Calculated properties

| compound | symmetry | functional | atomic volume [Å3/atom] | experiment |
|---|---|---|---|---|
| monoclinic AuMg₁₁Ba | C2/m, monoclinic | DFT-r2SCAN | 24.1 | - |
| CaGeO3 perovskite | Pnma | DFT-HSE06 | 10.3 | volume 10.32 Å³/atom (diffraction) |
| tetragonal Ga₇PdCa₂ | P-4m2, tetragonal | DFT-PBEsol | 19.0 | - |
| cubic AlNi₂Sc | Fm-3m, cubic | r2SCAN+rVV10 | 13.4 | - |
| SnV₂C MAX phase | P6₃/mmc, hexagonal | DFT-PBEsol | 13.2 | - |
| ThSc4 | Cmmm | DFT-r2SCAN | 26.1 | - |
| orthorhombic Pt₂B | Pnnm, orthorhombic | rev-vdW-DF2 | 13.2 | - |
| tetragonal PrLiAsH | P4/nmm, tetragonal | DFT-r2SCAN | 17.2 | - |
| Cu3Au-type InZr₃ | - | revTPSS | 21.6 | volume 22.18 Å³/atom (diffraction) |
| rhombohedral MoW₆ | R-3, rhombohedral | DFT-r2SCAN | 15.9 | - |
| rhombohedral Bi₃CaO₆ | R-3, rhombohedral | DFT-r2SCAN | 16.1 | - |
| PbSb2Te4 | R-3m | HSE06+D3 | 31.1 | - |
| cubic AlIn₃As₄ | P-43m, cubic | r2SCAN+rVV10 | 26.6 | - |
| HgCd2Te3 | Cc | DFT-r2SCAN | 35.3 | - |
| orthorhombic RhSc₃Si₃ | Pnma, orthorhombic | DFT-PBEsol | 16.7 | - |
| Tl2BaO2 | R-3m | r2SCAN+rVV10 | 22.2 | - |
| Y4C2Cl5 | Immm | DFT-r2SCAN | 21.4 | - |
| monoclinic CdMoO₆P | P2₁/c, monoclinic | r2SCAN+rVV10 | 12.5 | - |
| hexagonal Sc₄SbS₃ | P6₃/mmc, hexagonal | DFT-r2SCAN | 19.4 | - |
| HfTaPt6 | P63/mmc | DFT-r2SCAN | 15.8 | - |
| RhSbTe | P213 | r2SCAN+D4 | 22.1 | - |
| tetragonal In₈CuLa₂ | P4/mmm, tetragonal | DFT-r2SCAN | 25.4 | - |
| monoclinic Co₂Dy₃Ge₄ | C2/m, monoclinic | DFT-r2SCAN | 18.6 | - |
| orthorhombic InCa₂N | Cmcm, orthorhombic | DFT-r2SCAN | 22.0 | volume 22.16 Å³/atom (diffraction) |